First-principles data

tetragonal RbBa4Sb3O (I4/mcm) by DFT-r2SCAN → volume 37.6 Å³ per atom
Sr2CuGeSi2 (Fmmm) by anisotropic Eliashberg theory in r²SCAN → superconducting temperature by anisotropic Eliashberg theory in r2SCAN, with any correction for spin-orbit coupling 0.0 K
monoclinic Zr4Ga2S (C2/m) by r²SCAN, for the best-conducting or the mean polarisation (remark: above a zero of ε1 at 0.84 eV that is too damped to count) → energy of the lowest plasmon for the best-conducting or the mean polarisation 16.91 eV
NaBiS2 (R-3m) by DFT-HSE06 → calculated least direct gap 2.22 eV [measured: NaBiS2 (alloy, Fm-3m): band gap 1.4 eV (nanostructure, optical absorption)]
triclinic Na7Ti13O26 (P-1) by DFT-r2SCAN (remark: the magnetic order is undecided) → largest atomic moment 0.52 μB, magnetisation 0.15 T, lead of parallel spins over the best other order 1 meV per magnetic atom
tetragonal ordered HgTe0.25S0.75 (I-42m) by r²SCAN+rVV10 → volume 27.7 Å³ per atom
monoclinic PbTi3O7 (P21/m) by r²SCAN with the gap of HSE06, with independent particles → highest principal long-wave refractive index 2.37, energy of the single oscillator that stands for its dispersion 7.0 eV
trigonal Co6InGa5 (P-3m1) by DFT-r2SCAN → density 9.24 g/cm³, energy above competing phases 65 meV/atom, cohesive energy 3.84 eV/atom, states at Fermi level 0.34 per eV per atom
hexagonal TiAuAl (P63/mmc) by DFT-r2SCAN → bulk modulus 137 GPa
monoclinic LuWO4 (P2/c) by Boltzmann equation in r²SCAN+U (remark: without scattering by spins) → ratio of the best direction's lattice thermal conductivity to the worst's at 300 K by the Boltzmann equation in r2SCAN+U 1.80, lattice thermal conductivity in its worst direction at 300 K by the Boltzmann equation in r2SCAN+U 4.53 W/(m K), mean lattice thermal conductivity at 300 K by the Boltzmann equation in r2SCAN+U 6.61 W/(m K)
tetragonal Sr2CuN2 (I4/mmm) by DFT-r2SCAN → volume 18.3 Å³ per atom
tetragonal ZrGeO4 (I41/a) by harmonic phonons in HSE06 (as a correction to r²SCAN's) → mean phonon frequency by HSE06 419.8 cm⁻¹, zero-point energy by HSE06 78.1 meV per atom, lowest phonon among the waves that double the cell (negative if imaginary) by HSE06 93 cm⁻¹, highest phonon by HSE06 844 cm⁻¹
trigonal Ba5Cr5O14 (P-3m1), (11-20) slab by DFT-r2SCAN → surface energy 0.85 J/m²
orthorhombic AuSi (Pnma), (211) slab by DFT-r2SCAN → surface energy 0.72 J/m²
tetragonal GaSb2Te (P4/mmm) by r²SCAN+rVV10 → volume 27.3 Å³ per atom
AuGe4 (Ccce), compare: elements by RPBE → band gap in RPBE 0.00 eV
rhombohedral Ho2Fe3Al (R-3m) by r²SCAN+DMFT at 600 K with a fixed double counting → resistivity's change with a tenth of the assumed scattering rate 15 %, paramagnet's electronic thermal conductivity at 600 K by DMFT 13.7 W/(m K)
tetragonal Hf4NiBi2 (I4/mcm) by DFT-r2SCAN → volume 22.3 Å³ per atom
hexagonal Pt3AuB (P-62m), (11-20) slab by DFT-r2SCAN → surface energy 1.37 J/m²
orthorhombic Ba2Ge2Te5 (Pna21) by r²SCAN+rVV10 → shear modulus 18 GPa, Young's modulus 44 GPa
monoclinic KYW2O8 (C2/m) by DFT-r2SCAN → calculated Kane energy of the transition across the least direct gap 0.07 eV
orthorhombic Mo2O4(P2O7) (Pnma) by r²SCAN+U, of the electrons alone, at long wavelengths → birefringence 0.100, refractive index 1.788
tetragonal LiBa2In7 (P-4m2), (111) slab by r²SCAN+rVV10 → work function 3.55 eV
chalcopyrite LiInSe2 by strained cells' stresses (r²SCAN) → longitudinal modulus, as AMSET was given it 54 GPa